We ran r2SCAN+D3(BJ)-ATM on BaBiSbO6 (space group #149) and found that its electron band mass is 0.51 m_e.

We ran PET-OMat-S (machine-learned potential) on 4H-zinc sulfide (5 GPa) and found that its volume is 19 Å3/atom. Experimentally, ZnS (4-layer polytype, P63mc) at ambient pressure has a volume of 19.81 Å³/atom (diffraction).

When ordered Ba0.75Sr0.25Sn2 (space group #31) is calculated with PET-OMAD-S (machine-learned potential), the formation energy per atom is -0.6 eV atom⁻¹.

When HfIn2Al (space group I-4m2) is calculated with SevenNet-0 (machine-learned potential) (remark: without LO-TO splitting), the ω_max(Γ) is 204 cm-1.